Simulation summary

formula, symmetry, system, method, remark, magnetization M [Bohr magnetons per atom], expt.
triiron tetrasulfide, F-43m, -, LDA+U, -, 0.89, "Fe3S4 (Fd-3m): saturation moment per atom = 0.5343 μB (powder, 5 K, magnetometry)"
FeTe, -, sheet, DFT-PBE, -, 0.97, -
CaMn9Si2, I41/amd, -, DFT-PBE, -, 0.72, -
ZnMnTe2, P-4m2, -, DFT-HSE06, -, 0.00, -
NbVO4, I-4m2, -0.5% biaxial strain in the (001) plane, DFT-PBEsol, -, 0.30, -
CuCoLa2Sb4, P-4m2, "+1.5% biaxial strain in the (001) plane, other dimensions held", WC, doubtful, 0.12, -
V2O2Se, I41md, -, DFT (LDA), -, 0.45, -
NiMnCo, P3m1, on the lattice of CoPtNi, DFT (LDA), -, 1.29, -
Co3RhV2, P63/mmc, -, DFT-PBE, -, 0.00, -
NbIr2FeO8, Imm2, -, LAK, -, 0.01, -
cubic double perovskite Pb2CoTeO6, -, -, DFT-HSE06, not the ground state, 0.30, -
β-AuMn, -, -3% biaxial strain in the (111) plane, AM05, -, 0.00, -
Gd3LaS6, P3m1, -, r2SCAN+rVV10, -, 2.10, -
VMo2WS8, P3m1, +3% biaxial strain in the (0001) plane, PBE+D3(BJ), -, 0.06, -
Fe2PtNi, I4/mmm, -, DFT-r2SCAN, -, 1.73, -
VScTe4, P-6m2, -, DFT-r2SCAN, -, 0.17, -